AuCu3-type ScIn3 (Pm-3m): calculated and measured properties

Volume. Calculations give 21.27 Å³/atom with LDA+U, 23.49 Å³/atom with optB88-vdW, 22.34 Å³/atom with vdW-DF-C09, 22.08 Å³/atom with PBEsol, 21.29 Å³/atom with LDA, 22.14 Å³/atom with AM05, 22.65 Å³/atom with r2SCAN, 22.71 Å³/atom with r²SCAN+SOC, 23.41 Å³/atom with SevenNet-0 (machine-learned potential), 22.48 Å³/atom with vdW-DF-cx, 23.35 Å³/atom with PBE, 22.57 Å³/atom with PET-MAD-S 1.6 (machine-learned potential), 22.54 Å³/atom with rSCAN and 22.09 Å³/atom with WC. In the lab it is 22.18 Å³/atom (diffraction).

Lattice constant a. Calculations give 4.538 Å with PBE, 4.497 Å with r2SCAN and 4.454 Å with PBEsol. In the lab it is 4.477 Å (Cu3Au type) and 4.46 Å (diffraction).